{"compound": "Sn5Si3", "space_group": "P-43m", "method": "PET-OMat-S (machine-learned potential)", "G_Hill [GPa]": 30.52, "E_VRH [GPa]": 75.02, "Γ-point frequency of the computational cell's topmost phonon branch [cm-1]": 316.8, "enthalpy of mixing ΔH_mix with respect to pure Fd-3m silicon and Fd-3m tin [meV/atom]": 145.4}
{"compound": "beta-Sn3N4", "space_group": "P63/m", "method": "PBE", "mean atomic volume [Å3/atom]": 17.0}
{"compound": "RuMnO4(010) surface", "space_group": "Cmmm", "system": "9.6 Å film", "method": "PBE", "remark": "doubtful: the cells may be in different spin or electronic states, so their differences needn't come from the stated change", "DOS near E_F (about ±0.2 eV) [states/eV per atom]": 0.593, "DOS spin polarization near E_F [%]": 16.07}
{"compound": "fluorite-type SrCl2", "space_group": "Fm-3m", "system": "(110) surface, 17.1 Å film", "method": "PBE", "computed electronic band gap [eV]": 4.65, "expt.": "bulk SrCl2 (Fm-3m): band gap = 7.5 eV (Cl K and L2)"}
{"compound": "In2AlPAs2", "space_group": "Cm", "method": "PBE+D3(BJ)", "electron effective mass [m_0]": 0.04}
{"compound": "GaAlNAs", "space_group": "P3m1", "system": "neutral V_N (next to 1 Al), 36-atom cell", "method": "PBE", "mean outward displacement of first-shell atoms from the defect site [Å]": -0.651, "largest host-atom relaxation distance [Å]": 0.651}
{"compound": "ScGeSbSe4", "space_group": "Cm", "method": "rev-vdW-DF2", "unit-cell parameter a [Å]": 6.780, "unit-cell edge length b [Å]": 3.914, "c-axis length [Å]": 13.30, "ρ_calc [g/cm3]": 5.301, "nearest-neighbor distance averaged over all atoms [Å]": 2.704, "average distance between Se and its 3 nearest neighbours [Å]": 2.714}
{"compound": "ordered Ge0.5Si0.5O2(001) surface", "space_group": "P-421m", "system": "5.6 Å film", "method": "PBEsol", "VBM depth below vacuum [eV]": 8.06}
{"compound": "CuFeOSe", "space_group": "P3m1", "system": "Cl_Se, 25% Cl", "method": "r2SCAN", "remark": "not the ground state", "DOS near E_F (about ±0.4 eV) [states/eV per atom]": 0.491, "DOS spin polarization near E_F [%]": -57.62, "net magnetic moment of the simulation cell (spin only) [μB]": 17.17, "largest local spin magnetic moment μ_spin [μB]": 3.457}
{"compound": "IrCo4(100) surface", "space_group": "C2/m", "system": "3.6 Å film", "method": "PBE", "DOS near E_F (about ±0.2 eV) [states/eV per atom]": 1.561, "DOS spin polarization near E_F [%]": -44.81, "largest local spin magnetic moment μ_spin [μB]": 1.852}
{"compound": "NaIn(110) surface", "space_group": "Pm-3m", "system": "16.1 Å film", "method": "PBE", "computed electronic band gap [eV]": 0.00}
{"compound": "Ta2Co(101) surface", "space_group": "I4/mcm", "system": "7.7 Å film", "method": "PBE", "nearest-neighbor distance averaged over all atoms [Å]": 2.490, "slab thickness between the outermost nuclei [Å]": 6.146, "minimum atomic pair distance r_min [Å]": 2.403}
{"compound": "NbW", "space_group": "Pm-3m", "method": "PW91", "DOS near E_F (about ±0.4 eV) [states/eV per atom]": 0.684, "enthalpy of mixing ΔH_mix with respect to pure Im-3m niobium and Im-3m tungsten [meV/atom]": -47.56}
{"compound": "Al3GaO6", "space_group": "Cm", "method": "PBEsol0", "computed widest DOS gap near the Fermi level E_F [eV]": 6.146, "computed HOMO-LUMO gap [eV]": 6.146, "expt.": "Al3GaO6 (alloy, R-3c): band gap = 7.88 eV (film, XPS energy-loss onset)"}
{"compound": "Ga5AlN6", "space_group": "R3", "system": "As substituting for N (site 2 of 4), 1 in 24", "method": "LDA", "remark": "doubtful: it includes the strain energy of another functional's geometry", "energy of substitution [eV]": 3.74}
{"compound": "LaZn2", "space_group": "Imma", "method": "PBEsol", "computed electronic band gap [eV]": 0.00}